Computed values

When Mn incorporated on the Cr sublattice (MnCr) in rhombohedral chromium trichloride (No. 148) (site fraction 1/8) is calculated with rVV10, the a-axis length is 5.975 Å, the length of lattice vector c is 17.14 Å, the average distance from the dopant site to its 6 nearest neighbors is 2.328 Å and the relative variation of the volume per atom is -0.505 %. When Cs$_2$SiSe$_3$ (No. 12) is calculated with DFT-PBEsol, the a-axis length is 14.12 Å, the b-axis lattice constant is 7.310 Å, the length of lattice vector c is 10.25 Å and the angle β between the conventional lattice vectors a and c is 124.9 degrees. When MoWTa$_2$C$_4$ (No. 38) is calculated with DFT (r2SCAN), the a-axis length is 2.972 Å, the b-axis lattice constant is 5.703 Å and the length of lattice vector c is 10.31 Å. We ran DFT-PBE on P incorporated on the S sublattice (PS) in Co$_2$ZnS$_4$ (No. 141) (site fraction 1/16) and found that its a-axis length is 6.807 Å, its length of lattice vector c is 9.636 Å, its average distance from the dopant site to its 4 nearest neighbors is 2.266 Å and its relative variation of the volume per atom is 0.017 %. When Al incorporated on the Cd sublattice (AlCd) in B19 Mg$_{0.5}$Cd$_{0.5}$ (site fraction 1/16) is calculated with DFT-PBE (remark: doubtful: the k-mesh, or the interpolation on it, may be too coarse), the a-axis length is 5.021 Å, the b-axis lattice constant is 3.249 Å and the length of lattice vector c is 5.255 Å. We ran DFT-PBE on C incorporated on the N sublattice (CN) (next to 1 Ge and 2 Si) in ordered Ge$_{0.5}$Si$_{2.5}$N$_4$ (No. 82) (site fraction 1/16) and found that its a-axis length is 6.584 Å, its length of lattice vector c is 6.630 Å, its average distance from the dopant site to its 3 nearest neighbors is 1.850 Å and its relative variation of the volume per atom is 1.159 %. When SnMn$_2$Ti (No. 40) is calculated with DFT-PBEsol, the a-axis length is 4.424 Å, the b-axis lattice constant is 9.867 Å, the length of lattice vector c is 5.312 Å, the crystal density is 7.918 g/cm^3, the mean nearest-neighbour distance is 2.498 Å and the shortest interatomic contact is 2.391 Å. We ran DFT-PBE on PbSiC2 (R3m) and found that its a-axis length is 3.416 Å, its length of lattice vector c is 17.02 Å, its crystal density is 7.511 g/cm^3, its mean nearest-neighbour distance is 1.981 Å and its shortest interatomic contact is 1.843 Å. When Zn substituting for Al (next to 8 Al, 1 Nb and 3 Ti) in TiNbAl6 (C2/m) (8.33% Zn) is calculated with DFT-PBEsol, the a-axis length is 9.406 Å, the b-axis lattice constant is 3.797 Å, the length of lattice vector c is 7.610 Å, the average distance from the dopant site to its 12 nearest neighbors is 2.792 Å and the relative variation of the volume per atom is -0.512 %. When Zn substituting for Ga in CuAu-I ordered InGaAs2 (P-4m2) (1 in 8) is calculated with DFT-PBEsol, the a-axis length is 4.145 Å, the length of lattice vector c is 5.901 Å, the average distance from the dopant site to its 4 nearest neighbors is 2.452 Å and the relative variation of the volume per atom is -0.534 %. We ran DFT-PBEsol on Cl incorporated on the Se sublattice (ClSe) in ordered CaTe$_{0.75}$Se$_{0.25}$ (No. 221) (site fraction 1/4) and found that its a-axis length is 6.200 Å, its average distance from the dopant site to its 6 nearest neighbors is 3.252 Å and its relative variation of the volume per atom is -0.276 %. In the lab, AgInTe2 (I-42d) shows a = 6.43, c = 12.64 Å (chalcopyrite, polycrystal, X-ray powder diffraction) and a density of 6.12 g/cm³ (chalcopyrite, X-ray). We ran DFT (LDA) on AgInTe2 (I-42d) and found that its a-axis length is 6.362 Å, its length of lattice vector c is 12.66 Å, its crystal density is 6.197 g/cm^3, its mean nearest-neighbour distance is 2.732 Å and its shortest interatomic contact is 2.713 Å. We ran PBE+D3(BJ) on TaVTe$_4$ (No. 10) and found that its a-axis length is 6.308 Å, its b-axis lattice constant is 3.624 Å, its length of lattice vector c is 6.475 Å, its crystal density is 8.329 g/cm^3, its mean nearest-neighbour distance is 2.718 Å and its angle β between the conventional lattice vectors a and c is 90.09 degrees. We ran DFT-PBEsol on Ga incorporated on the Al sublattice (GaAl) in lead aluminate (No. 40) (site fraction 1/12) and found that its a-axis length is 8.474 Å, its b-axis lattice constant is 9.224 Å, its length of lattice vector c is 5.107 Å, its average distance from the dopant site to its 4 nearest neighbors is 1.839 Å and its relative variation of the volume per atom is 0.522 %. When ordered SnS$_{1.5}$Se$_{0.5}$ (No. 1) is calculated with PBE+D3(BJ), the a-axis length is 3.708 Å, the b-axis lattice constant is 6.415 Å and the length of lattice vector c is 12.32 Å. As measured, YBi (Fm-3m) has a = 6.261 Å. When rock-salt YBi (Fm-3m) is calculated with DFT-PBEsol, the a-axis length is 6.236 Å, the crystal density is 8.158 g/cm^3, the mean nearest-neighbour distance is 3.118 Å and the shortest interatomic contact is 3.118 Å.